How well do first-principles methods describe Ruddlesden-Popper Sr2TiO4 (I4/mmm)?

Electronic dielectric constant: calculated: HSE06, on the structure from r²SCAN 4.21; LDA+U 4.832; DFT-PBE 4.97; DFT-PBEsol 5.052; DFT (LDA) 5.04; r²SCAN shifted to the HSE06 gap 4.21; SG4 5.054; r²SCAN+D3 4.55; r²SCAN, on the r²SCAN+D4 structure 4.55; PBE0 4.18; DFT-r2SCAN 4.55; HSEsol 4.25; revPBE 4.94; DFT-HSE06 4.21 | measured: 4.5 (powder, infrared reflectivity fit)
Lattice constant a: calculated: DFT (LDA) 3.831 Å; LAK 3.915 Å; rVV10 3.921 Å; DFT-r2SCAN 3.892 Å; DFT-HSE06 3.882 Å; PBE+D3 3.888 Å; DFT-PBEsol 3.876 Å; r²SCAN+rVV10 3.876 Å; AM05 3.88 Å; DFT-PBE 3.921 Å; r²SCAN+D3 3.875 Å; revPBE 3.95 Å; PBE0 3.881 Å; SCAN 3.876 Å | measured: 3.88 Å (K2NiF4 type, X-ray diffraction); 3.884 Å (K2MgF4 type); 3.886 Å (K2NiF4 type); 3.876 Å (tetragonal layered perovskite, powder, from SrCO3 + TiO(OH)2, annealed 1100 C, X-ray diffraction)
Thermal expansion at 300 K: calculated: r²SCAN, quasi-harmonic to first order 11 10⁻⁶/K; DFT-r2SCAN 11.1 10⁻⁶/K | measured: 12.25 10⁻⁶/K (K2NiF4 type, along a, 298 to 1273 K); 12.7 10⁻⁶/K (K2NiF4 type, along c, 298 to 1273 K)
Density: calculated: vdW-DF3-opt2 5.03 g/cm³; DFT-r2SCAN 5.01 g/cm³; PBE0 5.05 g/cm³; r²SCANh 5.05 g/cm³; DFT-HSE06 5.05 g/cm³; r²SCAN0 5.1 g/cm³; DFT (LDA) 5.217 g/cm³; DFT-PBEsol 5.069 g/cm³; r²SCAN+U 5 g/cm³; r²SCAN+U+rVV10 5.05 g/cm³; r²SCAN+rVV10 5.06 g/cm³; DFT-PBE 4.883 g/cm³ | measured: 4.7 g/cm³
Formation energy: calculated: DFT-PBE -3.046 eV/atom; RPBE -2.857 eV/atom; r²SCANh -3.363 eV/atom; DFT-HSE06 -3.158 eV/atom; PBE0 -3.185 eV/atom; MS2 -3.163 eV/atom; DFT-PBEsol -3.184 eV/atom; rev-vdW-DF2 -3.277 eV/atom; DFT-r2SCAN -3.346 eV/atom; optB86b-vdW -3.295 eV/atom; MACE-MPA-0 (machine-learned potential) -3.191 eV/atom; DFT (LDA) -3.439 eV/atom; vdW-DF3-opt2 -3.315 eV/atom; r²SCAN+D3(BJ)-ATM -3.398 eV/atom | measured: -2287.4 kJ/mol, or -3.3868 eV/atom (formation enthalpy, 298 K); -2288 kJ/mol, or -3.387 eV/atom (formation enthalpy, 298 K, Kubaschewski's thermochemical tables); -2309.2 kJ/mol, or -3.419 eV/atom (formation enthalpy, 298 K)